First-principles data

| Compound | Space group | Case | Method | Remark | Result | measured |
|---|---|---|---|---|---|---|
| RuSi2 | Fm-3m, #225 | keeping the CoSi2 lattice | LDA | - | density of states within about 0.2 eV of the Fermi level 0.592 states/eV per atom; mean Fermi velocity 6.446 10⁵ m/s | - |
| SnGe3Se4 | Pm, #6 | biaxially strained by -1.5% in the (001) plane | PBE0 | - | computed smallest direct gap 1.836 eV | - |
| polar orthorhombic zirconia | - | - | SevenNet-l3i5 (machine-learned potential) | - | volume 12 Å³ per atom | volume = 11.28 Å³/atom (diffraction) |
| Ge5STe4 | Cm, #8 | biaxially strained by -1.2% in the (001) plane | GLLB-SC | - | hole mass (harmonic mean over directions) 0.275 m_e | - |
| magnesium hafnate | R-3, #148 | - | PBE | doubtful | hole mass (harmonic mean over directions) 2.442 m_e | - |
| GaAl3As4 | Amm2, #38 | uniaxial strain ∥ [100]: -3% | GFN1-xTB (tight binding) | - | energy relative to the unstrained cell 5.329 meV/atom; uniaxial stress, positive in tension -2.639 GPa | - |
| InGaPAs | P3m1 | - | PET-OMAD-S (machine-learned potential) | - | lowest optical phonon at the zone centre (negative if imaginary) 50.42 cm⁻¹ | - |
| WMoS3Se | P3m1, #156 | biaxially strained by -1.2% in the (0001) plane | PET-OMat-S+D3(BJ) (machine-learned potential) | - | energy relative to the unstrained cell 4.176 meV/atom; mean in-plane stress, positive in tension -3.152 GPa | - |
| ScInAlN3 | Cm, #8 | biaxially strained by -3.6% in the (001) plane | PBE | doubtful | mean electron effective mass 0.49 electron masses | - |
| scandium(III) telluride | - | freestanding sheet | PBE | - | hole mass (harmonic mean over directions) 0.173 m_e | - |
| GeSe | - | sheet | PBEsol | - | lowest optical phonon at the zone centre (negative if imaginary) 71.31 cm⁻¹ | - |
| Sc3InN4 | P4/mmm | - | r2SCAN | - | elastic constant C33 356.6 GPa; elastic constant C44 155.2 GPa; Poisson's ratio (Hill average) 0.215; longitudinal speed of sound in a polycrystal 8.594 km/s; transverse speed of sound in a polycrystal 5.176 km/s; elastic Debye temperature 748.6 K | - |
| 3C-SiC | F-43m | - | MEAM (force field) | - | bulk modulus 230 GPa | bulk modulus = 221 GPa (zinc-blende (B3, 3C), powder, 300 K, in situ synchrotron XRD) |
| spinel magnesium gallate | - | - | HSE06@PBE | - | computed band gap 5.0 eV | - |
| Lu4ZrO4Se4 | C2/m | - | MACE-MPA-0 (machine-learned potential) | - | formation energy -2.8 eV per atom | - |
| wurtzite aluminum nitride | P6_3mc, #186 | - | HSE06 | - | computed band gap 5.4 eV | band gap = 6.02 eV (298 K, direct) |
| PtCu5 | R-3m | - | PBE | - | density of states within about 0.2 eV of the Fermi level 0.433 states/eV per atom | - |
| magnesium titanate | R3m, #160 | - | HSE03 | - | computed smallest direct gap 4.483 eV | MgTiO3 (geikielite, R-3): band gap = 3.7 eV |
| Na2SnPbI6 | P4/mmm | - | PBE0@PBE | - | computed smallest direct gap 1.570 eV | - |
| MgCo3O4 | P3m1 | - | PBEsol | not the ground state | density 4.892 g/cm³; mean distance to the nearest neighbour 1.929 Å; lattice constant a 3.176 Å; lattice constant c 10.30 Å; mean distance from the Co site to its 4 nearest neighbours 1.939 Å | - |
| MnZnS2 | Cm, #8 | - | PBEsol | - | density 3.921 g/cm³; mean distance to the nearest neighbour 2.306 Å; lattice constant a 6.482 Å; lattice constant b 3.813 Å; lattice constant c 6.673 Å; β of the conventional cell 108.7 ° | - |
| zinc-blende boron phosphide | - | - | PBEsol | without LO-TO splitting | highest zone-center phonon frequency 811 cm⁻¹ | highest zone-centre phonon = 794 cm⁻¹ (zinc blende, 300 K, Raman scattering) |
| skutterudite cobalt triantimonide | - | uniaxial strain ∥ [111]: +1% | r2SCAN | - | energy relative to the unstrained cell 1.007 meV/atom; uniaxial stress, positive in tension 1.425 GPa | - |
| RhCo | P6_3/mmc, #194 | - | PW91 | - | net magnetic moment 1.1 μB per atom | - |